First-principles data

formula & symmetry & method & remark & result & measured \\
\hline
K₈(H₆TeO₆)(P₈O₂₄)·2H₂O & No. 2 & r2SCAN meta-GGA & - & E_above_hull 26 meV atom⁻¹; cohesive energy 4.54 eV/atom; density 2.55 g/cm3; formation energy E_f calculated with spin–orbit coupling (SOC) -1.990 eV/atom & - \\
AgAuTe2S2 & P2/c & r2SCAN+rVV10 & - & electric field gradient V_zz at Ag -6.30 ×10²¹ V/m²; EFG asymmetry parameter η at the Ag site 0.00; electric field gradient V_zz at Te -62.9 ×10²¹ V/m²; EFG asymmetry parameter η at the Te site 0.97; electric field gradient V_zz at S 13.9 ×10²¹ V/m²; EFG asymmetry parameter η at the S site 1 & - \\
NpTe₂I₂ & No. 12 & r2SCAN+rVV10 & - & formation energy per atom -0.9 eV/atom & - \\
La₂O₂(CO₃) & No. 63 & r2SCAN meta-GGA & - & C44 70.1 GPa; C55 38.4 GPa; C66 28.7 GPa & - \\
C₄H₇NO₂S & No. 19 & r2SCAN+rVV10 & - & formation energy per atom -0.4 eV/atom & - \\
SrCuZn₁₁ & No. 12 & r2SCAN meta-GGA & - & L* (CIELAB colour) 88; a* 1; b* coordinate in CIELAB colour space 0.00; C* 1 & - \\
USeS & No. 62 & r2SCAN meta-GGA & - & density of electronic states at ε_F 0.016 per eV per atom & - \\
BaPb2TeO6 & P21/c & r2SCAN meta-GGA & - & tellurium 5s occupation number per atom 0.7; VBM-referenced center of mass of the occupied Te 5s partial DOS -9.11 eV; tellurium 5p occupation number per atom 1.2; VBM-referenced center of mass of the occupied Te 5p partial DOS -4.95 eV; oxygen 2p occupation number per atom 5.1; VBM-referenced center of mass of the occupied O 2p partial DOS -2.21 eV & - \\
C₂₀H₁₉NO₄S & No. 1 & r2SCAN+rVV10 & - & cell volume per atom 10 Å³ per atom & volume = 9.92 Å³/atom (153 K, diffraction) \\
ZnScInTe3 & P21/m & r2SCAN+rVV10 & - & electron effective mass for density of states calculations 1.1 m0; electron effective density of states (Nc) at 300 K 2.7e+19 cm⁻³; splitting between the lowest and second-lowest conduction bands 0.00 eV; hole mass 0.43 m0; density of states effective mass of holes 0.87 m0; effective valence band density of states (300 K) 2e+19 cm⁻³ & - \\
C₁₀H₇Br₂NO₂ & No. 2 & r2SCAN+rVV10 & - & theoretical derivative of the smallest direct gap with respect to ln V 1.70 eV; modulus of hydrostatic compression 11.8 GPa & - \\
Ag₂CuIn & No. 119 & r2SCAN meta-GGA & - & density of electronic states at ε_F 0.27 per eV per atom & - \\
C₁₂H₁₂N₂O₂ & No. 14 & r2SCAN+rVV10 shifted to the HSE06 gap & - & long-wavelength refractive index 1.77; electronic dielectric constant 3.13; index of refraction at 589 nm 1.80; birefringence Δn at long wavelengths 0.244; birefringence (λ = 589 nm) 0.270; Abbe number V_d 30 & - \\
Zr₃RhS & No. 63 & r2SCAN meta-GGA & - & energy width ΔE of the hyperbolic window 0.00 eV; mean imaginary part of the interband dielectric function from 800 to 2500 nm 38 & - \\
KHoIn2I6 & R3 & r2SCAN+rVV10 & - & ⟨q_Bader⟩(K) 0.83 e; ⟨q_Bader⟩(Ho) 1.91 e; ⟨q_Bader⟩(In) 0.66 e; ⟨q_Bader⟩(I) -0.68 e & - \\
K2Ge3Te5 & C2/m & r2SCAN+rVV10 shifted to the HSE06 gap & - & long-wavelength refractive index 4.03; electronic dielectric constant 16.2; index of refraction at 589 nm 2.90; birefringence Δn at long wavelengths 2.269; birefringence (λ = 589 nm) 1.173; energy at which direct absorption first reaches 1 per micrometre 0.40 eV & - \\
CsRbCa₂Bi₂ & No. 99 & r2SCAN shifted to the HSE06 gap + SOC & - & long-wavelength refractive index 2.65; electronic dielectric constant 7.05; index of refraction at 589 nm 3.41; birefringence Δn at long wavelengths 0.025; birefringence (λ = 589 nm) 0.076; energy at which direct absorption first reaches 1 per micrometre 1.41 eV & - \\
CaAl₂Ge₂O₈ & No. 147 & r2SCAN meta-GGA & - & ΔE(VB1–VB2) 0.02 eV & - \\
BaPt(SO₄)₂ & No. 12 & r2SCAN shifted to the HSE06 gap & - & energy at which direct absorption first reaches 1 per micrometre 5.87 eV; theoretical onset–gap separation (E_onset − E_gap) 2.06 eV; energy at which direct absorption first reaches 10 per micrometre 5.97 eV; optical absorption coefficient for vertical transitions at a wavelength of 589 nm 0.00 per μm; theoretical maximum power conversion efficiency of a 0.5 μm thick solar cell from direct absorption 0.0 % & - \\
TlV₂Cl₆ & No. 12 & r2SCAN+U+rVV10 & - & Tl 6s PDOS at E_F (states/eV/Tl atom) 0.014; Tl 6p PDOS at E_F (states/eV/Tl atom) 0.036; V 3d PDOS at E_F (states/eV/V atom) 1.37; Cl 3p PDOS at E_F (states/eV/Cl atom) 0.084 & - \\
KBaUS₄ & No. 107 & r2SCAN+rVV10 & - & ⟨q_Bader⟩(K) 0.85 e; ⟨q_Bader⟩(Ba) 1.55 e; ⟨q_Bader⟩(U) 2.14 e; ⟨q_Bader⟩(S) -1.13 e & - \\
Li2Ga2Te3Se & C2 & r2SCAN+rVV10 & - & E_above_hull 6 meV atom⁻¹; cohesive energy 3.23 eV/atom; density 4.60 g/cm3; formation energy E_f calculated with spin–orbit coupling (SOC) -0.785 eV/atom & - \\
MgAg6Zn5 & Cmmm & r2SCAN meta-GGA & - & Ag 4d PDOS at E_F (states/eV/Ag atom) 0.031; Zn 3d PDOS at E_F (states/eV/Zn atom) 0.004 & - \\
ordered Nb₃In₀.₇₅Al₀.₂₅ & No. 47 & r2SCAN meta-GGA & - & C_abs/V of a small sphere in water (400–700 nm) 11 μm²/μm³; C_abs/V of a small sphere in water (700–1350 nm) 4.6 μm²/μm³ & - \\
Pd₂Cu₃ & No. 123 & r2SCAN meta-GGA & - & NN Cu–Cu separation 2.47 Å; NN Pd–Cu separation 2.57 Å & - \\
Os2As3P & Pm & r2SCAN meta-GGA & - & ⟨q_Bader⟩(Os) 0.01 e; ⟨q_Bader⟩(As) 0.02 e; ⟨q_Bader⟩(P) -0.10 e & - \\
TiPdPtCu & F-43m & r2SCAN meta-GGA & - & bare Drude plasma energy 5.09 eV; opaque-surface solar absorptance α_sol 41 %; light transmittance τ_v of a 10 nm layer 20 %; mean imaginary part of the interband dielectric function from 800 to 2500 nm 35 & - \\
RbLiN2H4S2O6 & P-1 & r2SCAN meta-GGA & - & bulk-to-shear modulus ratio 1.94; longitudinal elastic wave velocity (v_l) 3.95 km s⁻¹; shear-wave speed c_s 2.18 km s⁻¹; average acoustic velocity 2.43 km s⁻¹; θ_D 316 K; minimum lattice contribution to the thermal conductivity 0.88 W/(m·K) & - \\
La₆Ge₂SbTe₃ & No. 12 & r2SCAN+rVV10 & metallic, and in good metals electrons carry most of the heat & bulk-to-shear modulus ratio 1.72; longitudinal elastic wave velocity (v_l) 4.09 km s⁻¹; shear-wave speed c_s 2.34 km s⁻¹; average acoustic velocity 2.60 km s⁻¹; θ_D 241 K; minimum lattice contribution to the thermal conductivity 0.47 W/(m·K) & - \\
La₂LuS₃ & No. 164 & r2SCAN meta-GGA & - & interband contribution to ε_2 at 3 eV 2.2; interband contribution to ε_2 at 5 eV 3.4 & - \\
La₄ZnAl & No. 12 & r2SCAN meta-GGA & - & ⟨q_Bader⟩(La) 0.67 e; ⟨q_Bader⟩(Zn) -1.28 e; ⟨q_Bader⟩(Al) -1.40 e & - \\
BaSr₃Zn & No. 221 & r2SCAN meta-GGA & - & NN Sr–Zn separation 3.18 Å; NN Ba–Sr separation 4.50 Å & - \\